First-principles data

## ZrTiSe4 (P2/m), calcium substitutional on titanium, on 1 of 4 sublattice sites
r2SCAN+rVV10 results
electronic density of states near the Fermi level (within about 0.4 eV): 0.316 states/eV per atom

## SnCr2Te4 (I41/amd), neutral Sn vacancy, 28-atom cell
MS0 results
remark: doubtful: the moment doesn't fit the electron count, so bands are partly filled on this k-mesh
cell spin magnetic moment: 23.63 μB
maximum site-projected spin moment: 3.209 μB

## Ge4Si11C (Cm)
GFN1-xTB (tight binding) results
electronic density of states near the Fermi level (within about 0.4 eV): 0.109 states/eV per atom

## Rb4KI5 (Immm), neutral H interstitial, 30-atom cell, from the pure elements
WC results
remark: doubtful: it includes the strain energy of another functional's geometry
defect formation enthalpy ΔHf: 1.93 eV

## Heusler HoAu2In
HSEsol results
theoretical band gap Eg: 0.00 eV

## orthorhombic AgCNS (Pnnm), Au substituting for Ag, 1 in 8
GW (G₀W₀@r2SCAN) results
theoretical width of the largest electronic gap close to EF: 4.063 eV
theoretical highest occupied to lowest unoccupied eigenvalue gap: 4.063 eV
measured: AgCNS (C2/c): band gap 3.4 eV (powder, nanostructure, diffuse reflectance)

## hexagonal VB2
BEEF-vdW results
electronic density of states near the Fermi level (within about 0.4 eV): 0.391 states/eV per atom

## TiMn7In (Imm2)
PBEsol results
remark: doubtful
magnetic moment per atom: 0.40 μB per atom

## Hf2TaSSe5 (Cm)
LDA results
electronic density of states near the Fermi level (within about 0.2 eV): 0.333 states/eV per atom

## (11-20) Zr4SnPN2 surface (P-6m2), thickness t = 6.7 Å
HSE12s results
electronic density of states near the Fermi level (within about 0.2 eV): 0.476 states/eV per atom

## MoNi2 (P6/mmm)
PBEsol results
elastic stiffness c13: 129.8 GPa
elastic stiffness c33: 529.1 GPa
elastic stiffness c44: 73.09 GPa
VRH Poisson's ratio: 0.318
vL (polycrystal): 6.393 km/s
transverse elastic wave velocity in the polycrystal: 3.304 km/s

## InAl3P3As (Cm), (010) surface, 6.0 Å film
PBEsol results
theoretical min. direct gap: 0.431 eV

## RbMnO2 (P-1), neutral vacant rubidium site (7-fold site), 24-atom supercell, elemental reference states
r2SCAN results
remark: not the ground state
defect formation enthalpy ΔHf: 2.20 eV

## Ba6PtAs2 (C2/m)
r2SCAN results
remark: doubtful: it includes the strain energy of another functional's geometry
formation energy: -0.94 eV per atom

## (110) Sr2MgZn surface (P4/mmm), thickness t = 8.2 Å
r2SCAN results
remark: doubtful
electronic density of states near the Fermi level (within about 0.2 eV): 0.959 states/eV per atom

## YPd2Al (P63/mmc), neutral aluminum-on-yttrium antisite defect, 32-atom supercell, elemental reference states
LDA results
remark: doubtful: it includes the strain energy of another functional's geometry
defect formation enthalpy ΔHf: 1.85 eV